Calculated properties

Task: estimate the PBEsol result for rhombohedral C3Ta5Ti in R3, #146.
Answer: average DOS within approximately ±0.2 eV of the Fermi level 0.530 states/eV per atom, G_Hill 93.41 GPa, Young's modulus E in the Hill approximation 249.1 GPa, elastic stiffness c11 484.7 GPa, elastic stiffness c12 137.1 GPa and elastic stiffness c13 123.8 GPa

Task: estimate the LDA result for trigonal AlInN2 in P3m1, #156 (-1.6% uniaxial strain along [1-100]).
Answer: theoretical VBM–CBM gap 0.88 eV
In the lab, Al0.5In0.5N (alloy, wurtzite, P63mc) shows an optical gap of 2.56 eV (film, sputtered on sapphire, degenerate n-type 10^20-10^21 cm-3, Burstein-Moss shifted).

Task: estimate the rMS-RPBEl result for cubic Mn3Pd in Pm-3m, #221.
Answer: average DOS within approximately ±0.2 eV of the Fermi level 1.097 states/eV per atom, ⟨v_F⟩ 3.366 10⁵ m/s, spin polarisation near the Fermi level 9.45 % and maximum local spin moment 1.098 μ_B

Q: What does PBEsol give for orthorhombic Cd5Cu in Pmmm, #47?
A: The average DOS within approximately ±0.2 eV of the Fermi level is 0.284 states/eV per atom, the free-carrier plasma energy averaged over all directions is 9.241 eV and the ρ_0λ averaged over transport directions is 8.561 10⁻¹⁶ Ω m².

Task: estimate the PBEsol result for orthorhombic manganese telluride in Cmc2_1, #36 (-1.2% biaxial strain in the (100) plane).
Answer: maximum zone-centre phonon frequency ω_max of the modelled cell 204.7 cm⁻¹, maximum local spin moment 4.106 μ_B, ΔE vs. the undeformed cell 1.311 meV/atom and avg. in-plane stress (+ = tension) -0.598 GPa
As measured, unstrained MnTe (P63/mmc) has an ordered moment of 4.62 μB (single crystal, for Mn, 2 K, single-crystal neutron diffraction).

Task: estimate the HSE06 result for trigonal CdPb2Se3 in P-3m1, #164.
Answer: effective mass of electrons 0.23 mₑ

Task: estimate the HSE12 result for trigonal GaHgI in P3m1, #156.
Answer: theoretical minimum direct band gap 2.030 eV

Task: estimate the r2SCAN result for tetragonal IrPtRh2 in I4/mmm, #139.
Answer: a-axis length 3.839 angstrom, c lattice constant 7.705 angstrom, D_calc 17.34 g/cm³ and mean nearest-neighbour (NN) spacing 2.715 angstrom